Computed values

According to GGA-PBE, ordered ScIn0.5Ga0.5O3 (P1) (P1 configuration, 57% heteroatomic pairs) has a formation energy of -2.52 eV per atom.

According to GGA-PBE, Cs2MoCdF6 (Fm-3m) has a volume of 25.0 Å³ per atom.

At the AM05 level, HfRu5N6 (P-6m2) (remark: doubtful: it includes the strain energy of another functional's geometry) shows a formation energy of 0.20 eV per atom.

At the GGA-PBEsol level, PbHfH6 (C2/m) shows a density of states within about 0.2 eV of the Fermi level of 0.096 states/eV per atom.

At the GGA-PBE level, GeSb2S4 (I-4m2) shows a lowest optical phonon at the zone centre (negative if imaginary) of -178.9 cm⁻¹.

At the PBE+D3(BJ) level, LuNbSe4 (P-6m2) (biaxial ε∥ = -1%, (0001) plane) shows a volume of 23.0 Å³ per atom.

At the PET-OMat-S (machine-learned potential) level, PtNi3GeSi (P3m1) shows a lowest optical phonon at the zone centre (negative if imaginary) of 81.82 cm⁻¹.

According to GGA-PBEsol, ordered CoNi3Si1.5Ge0.5 (P3m1) (at a pressure of 5 GPa) has a volume of 10.5 Å³ per atom.

According to MACE-MPA-0 (machine-learned potential), Fe2CoPt3Ni2 (Pmmm) has a bulk modulus of 220 GPa.

At the DFT-LDA level, In2Ga3P5 (R3m) shows an electron effective mass of 0.10 electron masses.

According to AM05, ordered Ge0.625Si0.375 (P3m1) (biaxial ε∥ = +2%, (0001) plane) has a volume of 22.6 Å³ per atom.

At the PET-OMat-S (machine-learned potential) level, AgAl2S4 (I4/mmm) (remark: without LO-TO splitting) shows a highest zone-center phonon of 553 cm⁻¹.

At the AM05 level, ordered Al0.5Sc0.25In0.25N (P2/m) shows a volume of 10.1 Å³ per atom.

At the GGA-PBEsol level, HgCd2S2Se (P3m1) (+1.5% shear strain between [0001] and [11-20]) shows a mean distance to the nearest neighbour of 2.552 Å, a shortest distance from S to its first shell of neighbours of 2.534 Å and a longest distance from S to its first shell of neighbours of 2.547 Å.

According to PET-MAD-S 1.6 (machine-learned potential), TiSiO4 (F-43m) (remark: without LO-TO splitting) has a highest zone-center phonon of 1055 cm⁻¹.

According to GGA-PBEsol, delafossite AgInO2 (biaxial ε∥ = -1.2%, (10-10) plane) has a lattice constant c of 18.59 Å, a density of 7.316 g/cm³, a mean distance to the nearest neighbour of 2.072 Å, a shortest distance from In to its first shell of neighbours of 2.164 Å, a longest distance from In to its first shell of neighbours of 2.182 Å and a strain normal to the (10-10) plane of 1.173 %. In experiments on unstrained AgInO2 (3-layer polytype, R-3m), a = 3.277, c = 18.887 Å (powder XRD).